First-principles data

With WC, we obtain for LaIr3Si2 (P6/mmm) a calculated band gap of 0.00 eV.

With HSE06@PBE, we obtain for RbAlSiO4 (P6_3) (lattice parameters set to KAlSiO4 values) a calculated band gap of 6.63 eV.

With DFT (PBE), we obtain for Ca4PSbO (I4mm) a calculated band gap of 1.11 eV.

With HSE06 hybrid DFT, we obtain for ZnHgSSe (Pmm2) ((001) in-plane biaxial strain of +3%, no out-of-plane cell relaxation) a calculated band gap of 0.95 eV.

Calculations on ordered Nb0.5Ta0.5 (R-3m) (lattice parameters set to NbMo values) with r2SCAN meta-GGA yield a calculated band gap of 0.00 eV.

Calculations on B8 AlP with HSE06 hybrid DFT yield a calculated band gap of 0.00 eV. In the lab, AlP (F-43m) shows a band gap of 2.43 eV.

With DFT (PBE), we obtain for BaMnF4 (Cmc2_1) (ferromagnetic) a calculated band gap of 1.95 eV.

With HSE06 hybrid DFT, we obtain for wurtzite GaAs (P63mc) (+2.4% uniaxial strain along [11-20]) a calculated band gap of 0.76 eV. In experiments on GaAs (phase not stated), the band gap is 1.43 eV (low-temperature grown).

With DFT (PBEsol), we obtain for ordered Ta0.5Nb0.5C (C2) a calculated band gap of 0.00 eV.

With HSE06@PBE, we obtain for GaAl2N3 (Cm) (Cm order with 39% unlike pairs) a calculated band gap of 4.61 eV. Experiment gives GaAl2N3 (alloy, P63mc) a band gap of 4.87 eV (film, optical transmittance and reflectance).

Calculations on SiBr4 (P2_1/c) (under uniaxial strain of +1.5% in the [001] direction, other dimensions fixed) with r²SCAN+rVV10 yield a calculated band gap of 4.62 eV.

With SCAN, we obtain for Mn3InN (Pm-3m) a calculated band gap of 0.00 eV.

With r²SCAN0, we obtain for NaLaSn2O6 (Fm-3m) (at 2.5 GPa) a calculated band gap of 4.97 eV.

Calculations on TaW5N6 (P3m1) with r2SCAN meta-GGA yield a calculated band gap of 0.00 eV.

With HSE06 hybrid DFT, we obtain for ordered WS1.5Se0.5 (Cm) a calculated band gap of 1.37 eV.

Calculations on PtGeSb2Te5 (P3m1) ((0001) in-plane biaxial strain of +1.5%, no out-of-plane cell relaxation) with DFT-LDA yield a calculated band gap of 0.00 eV.

With DFT (PBEsol), we obtain for ordered Ga0.5Al0.5Sb (R3m) a calculated band gap of 0.28 eV.

Calculations on ordered Al0.5Ga0.5As (Cm) with DFT (PBEsol) yield a calculated band gap of 0.88 eV.

Calculations on RbCuScN2 (P-4m2) (under uniaxial strain of +1% in the [100] direction) with DFT (PBEsol) yield a calculated band gap of 0.00 eV.

Calculations on SnMgS2 (P4mm) with HSE06@PBE yield a calculated band gap of 1.25 eV.

With PBEsol+D3(BJ), we obtain for LiAlO2 (Cmmm) (lattice parameters set to LiGaO2 values) a calculated band gap of 3.70 eV.

Calculations on Fe14CoNi (Cmmm) ((001) biaxial strain, ε = -1%) with DFT (PBEsol) yield a calculated band gap of 0.00 eV.

Calculations on LaPd2In (P63/mmc) (at 8 GPa) with r2SCAN meta-GGA yield a calculated band gap of 0.00 eV.

Calculations on hexagonal BaH2 with PBE0@PBE yield a calculated band gap of 3.32 eV.

Calculations on W2SSe3 (P3m1) with GW (G0W0@PBE) yield a calculated band gap of 1.11 eV.

Calculations on rhombohedral perovskite LaGaO3 ((0001) in-plane biaxial strain of +1.5%, no out-of-plane cell relaxation) with rev-vdW-DF2 yield a calculated band gap of 3.27 eV. Experiment gives unstrained LaGaO3 (Pnma) a band gap of 4.4 eV.

Calculations on CuAu-ordered Al0.5In0.5As (under uniaxial strain of +0.8% in the [110] direction) with HSE06 hybrid DFT yield a calculated band gap of 1.36 eV.

Calculations on Fe3MnNi2B6 (Amm2) with DFT (PBE) yield a calculated band gap of 0.00 eV.

With PBE+SOC, we obtain for InAs (under an applied pressure of 4 GPa) a calculated band gap of 0.00 eV. When InAs (F-43m) at ambient pressure is measured, the band gap is 0.36 eV.

With r2SCAN meta-GGA, we obtain for AuInBr4 (C2/m) a calculated band gap of 0.84 eV.

With HSE06 hybrid DFT, we obtain for an isolated sheet of C (under an in-plane biaxial strain of +2.4%) a calculated band gap of 0.00 eV.

Calculations on MgZn7S6Se2 (P3m1) ((0001) in-plane biaxial strain of +3%, no out-of-plane cell relaxation) with r²SCAN+rVV10 yield a calculated band gap of 1.97 eV.